| Formula | Symmetry | System | Functional | Remark | Theoretical band gap [eV] | expt. |
|---|---|---|---|---|---|---|
| Mo2P | I4/mcm | - | DFT-HSE06 | - | 0.00 | - |
| MnSnS4 | P2/m | spins alternating (100) planes | BEEF-vdW | - | 0.00 | - |
| Pt<sub>5</sub>Ni<sub>3</sub>Si<sub>4</sub> | I-42m, no. 121 | I-42m ordering, 42% unlike pairs | PBEsol+DMFT | - | 0.00 | - |
| WHfO<sub>5</sub> | Pm, no. 6 | +1% (001) biaxial strain | DFT-r2SCAN | - | 1.86 | - |
| Zn<sub>3</sub>Be<sub>2</sub>S<sub>5</sub> | R3m, no. 160 | uniaxial strain ε = +2.4% along [0001] | AK13 | - | 3.95 | - |
| ilmenite SnZnO<sub>3</sub> | - | uniaxial ε_[0001] = +1%, ε<sub>⊥</sub> = 0 | GLLB-SC | - | 3.40 | unstrained SnZnO3 (R-3): optical gap = 3.7 eV (at an unstated temperature, by optical absorption) |
| BiSb<sub>3</sub>As<sub>4</sub>Te<sub>4</sub> | Cm, no. 8 | keeping the BiSb<sub>3</sub>As<sub>4</sub>Se<sub>4</sub> lattice | PBEsol+D3(BJ) | - | 0.00 | - |
| Hf<sub>6</sub>NO | P3, no. 143 | - | DFT-HSE06 | - | 0.00 | - |
| Sn<sub>2</sub>HgNa<sub>6</sub> | C2/m, no. 12 | - | DFT-PBEsol | - | 0.00 | - |
| InCuCo<sub>4</sub> | F-43m, no. 216 | - | MS-PBEl | - | 0.00 | - |
| SiBr4 | C2/c | at 8 GPa | HSE06+D3 | - | 5.15 | - |
| Fe<sub>7</sub>Zr<sub>4</sub>Ge<sub>6</sub> | Im-3m, no. 229 | +1.5% (001) biaxial strain | DFT-r2SCAN | - | 0.00 | - |
| GaCu<sub>2</sub>La | P6<sub>3</sub>/mmc, no. 194 | - | DFT-HSE06 | - | 0.00 | - |
| NiFeTa<sub>3</sub> | Cmme, no. 67 | - | vdW-DF2 | - | 0.00 | - |
| Hg<sub>2</sub>PbSeTe<sub>2</sub> | I4/mmm, no. 139 | - | DFT-PBEsol | - | 0.00 | - |
| Pt<sub>4</sub>NbTa | P-3m1, no. 164 | - | DFT-HSE06 | - | 0.00 | - |
| In<sub>3</sub>AgAs<sub>2</sub>Te<sub>2</sub> | P-4m2, no. 115 | - | PBE0 | doubtful: the run may have ended in a false, metastable or unconverged electronic or spin state | 0.00 | - |
| NiRu<sub>2</sub>Hf<sub>3</sub> | P4/mmm, no. 123 | - | DFT-r2SCAN | - | 0.00 | - |
| SiSe<sub>2</sub> | Ibam, no. 72 | under an applied pressure of 6 GPa | DFT (LDA) | - | 1.03 | SiSe2 (phase not stated) at ambient pressure: band gap = 2.4 eV |
| Mg3Nb6O11 | P-3m1 | -0.75% biaxial strain in the (10-10) plane | evGW@r²SCAN | - | 1.35 | - |
| Zn<sub>3</sub>Rh<sub>4</sub>Sb | I4/mmm, no. 139 | - | DFT-PBEsol | - | 0.00 | - |
| Ge<sub>3</sub>SiC<sub>4</sub> | P-6m2, no. 187 | uniaxial strain ε = -1% along [11-20] | DFT-HSE06 | - | 2.31 | - |
| MoW<sub>2</sub>Se<sub>6</sub> | P-6m2, no. 187 | under an applied pressure of 0.5 GPa | DD-RSH-CAM | - | 1.46 | - |
| GaPdW<sub>4</sub>S<sub>8</sub> | F-43m, no. 216 | - | DFT-PBEsol | - | 0.00 | - |
| Zr3PdSi3 | C2/m | - | DFT-PBEsol | - | 0.00 | - |
| Cu<sub>6</sub>AgNi | Pmm2, no. 25 | +2% biaxial strain in (010), no Poisson relaxation | DFT-HSE06 | - | 0.00 | - |
| LiYBr4 | P2/m | +2% uniaxial strain along [010] | HSE06+D3 | - | 4.37 | - |
| CdZnSr<sub>4</sub>Si<sub>4</sub>O<sub>2</sub>S<sub>12</sub> | P-4, no. 81 | uniaxial strain ε = +1% along [100] | RS-DDH | - | 5.00 | - |
| ZrSrPI | R3m, no. 160 | - | SCAN | - | 0.00 | - |
| Nb<sub>2</sub>ScLuSi<sub>2</sub> | P2<sub>1</sub>/m, no. 11 | - | HSE03 | - | 0.00 | - |
| Cd<sub>4</sub>GeSiO<sub>8</sub> | P2/m, no. 10 | +2.4% biaxial strain in (010), no Poisson relaxation | evGW0@r²SCAN | - | 1.73 | - |
| NiSbSn | R-3m, no. 166 | -0.5% (0001) biaxial strain | DFT-r2SCAN | - | 0.00 | - |